Simulation summary

compound, space group, case, functional, remark, result, measured
InGaAlPAs2, "Pm, monoclinic", -, rSCAN, doubtful: it includes the strain energy of another functional's geometry, Ga2AlPAs2–In2AlPAs2 mixing energy (Pm endmembers as reference) 3.839 meV per atom, -
Bi3SbSeS2Te3, Cm, -, PET-MAD-S 1.6+D3(BJ) (machine-learned potential), -, formation enthalpy -0.3 eV per atom, -
tetrataenite (NiFe), -, "(110)-oriented surface, thickness t = 10.5 Å", DFT-PBEsol, -, WF 4.7 eV, -
Mo2N, R-3m, "(11-20) surface, 7.3 Å film", DFT (LDA), -, WF 4.5 eV, Mo2N (phase not stated): work function 5.33 eV
monoclinic lanthanum tantalate, "P21/c, monoclinic", "(001)-oriented surface, thickness t = 11.4 Å", DFT (LDA), -, calculated smallest valence-to-conduction band gap at the same k-point 3.894 eV, -
Na3BSeS2, C2/c, -, DFT (LDA), -, V/N 20 A^3/atom, -
Ti3C2N, "Immm, orthorhombic", -, PET-OMAD-S (machine-learned potential), -, S-wave velocity of the polycrystalline material 5.739 km s⁻¹; Debye temperature (elastic) 888.3 K, -
GaAl3N4, "Cm, monoclinic", "(010)-oriented surface, thickness t = 7.8 Å", HSE06@PBE, -, calculated band-gap energy 3.7 eV, "GaAl3N4 (alloy, P63mc): band gap 5.2 eV (film, doped, 295 K, photoluminescence)"
CoFe, -, "(110) slab, approximately 12 Å thick, with Ru on the outermost Fe sites", DFT-r2SCAN, -, WF 4.8 eV, -
rhombohedral chromium(III) chloride, "R-3, rhombohedral", -, rev-vdW-DF2, -, max. atomic spin moment m_s 2.842 Bohr magnetons, "ordered moment 2.86 μB (single crystal, for Cr, 5.5 K, single-crystal neutron diffraction)"
V3BiSb, R-3m, -, WC, doubtful: it includes the strain energy of another functional's geometry, V3Sb2–V3Bi2 mixing energy (R-3m endmembers as reference) 22.51 meV per atom, -
Cd3ZnSe2Te2, "Cm, monoclinic", "(010)-oriented surface, thickness t = 6.6 Å", DFT-PBE, -, EA 3.9 eV, -